* S1 Se1 Sn1 (space group No. 1), freestanding sheet, thickness 1 layer: HSE06@PBE (remark: doubtful) conduction band minimum below the vacuum level 5.06 eV
* N6 Nb1 Ta3 V2 (space group No. 143): PBE E_form -1.09 eV atom⁻¹
* alpha-cristobalite SiO2 (space group P41212), neutral Si vacancy, 24-atom cell: PBEsol net spin magnetization integrated over the cell 4 Bohr magnetons
* ZrSnS4 (space group C2/m), sheet, 1 layer: HSEsol calculated minimum direct band gap 1.692 eV
* CdCu3S4 (space group P3m1), neutral S vacancy (site 4 of 4), 32-atom cell, from the pure elements: LDA defect formation energy 1.47 eV
* B1 Na3 Se3 (space group No. 15): LDA directionally averaged hole effective mass (harmonic mean) 1.267 m_0
* Al2 Ga2 In1 Sb5(112̄0) slab (space group No. 160), slab thickness = 6.7 Å: LDA E_vac − E_VBM 4.91 eV
* 3R-MoSe₂ (space group No. 160), freestanding sheet, 2-layer: PW91 calculated energy gap 1.09 eV [experiment: MoSe2 (R3m): optical gap = 1.54 eV (nanostructure, 1 layer, photoluminescence)]
* orthorhombic Sb2Se3 (space group Pnma), sheet, 2 layers: TPSS E_vac − E_VBM 5.06 eV [experiment: Sb2Se3 (orthorhombic, Pbnm setting, Pnma): ionisation energy = 5.13 eV ((100) face, XPS valence band edge and secondary electron cut-off)]
* Ga1 N1 (space group No. 166), neutral N vacancy defect, cell size N_atoms = 28: PBEsol mean outward relaxation of the nearest neighbours around the defect -0.247 Å, largest host-atom relaxation distance 0.247 Å
* LiSr4Mg (space group I422), neutral Sr-on-Mg antisite, 24-atom cell, from the pure elements: PBE (remark: doubtful: it includes the strain energy of another functional's geometry) defect formation energy 0.82 eV
* Ge1 Pd1 Ti1(101̄0) slab (space group No. 189), slab thickness = 15.4 Å: PET-OMat-S (machine-learned potential) surface formation energy 1.56 J/m2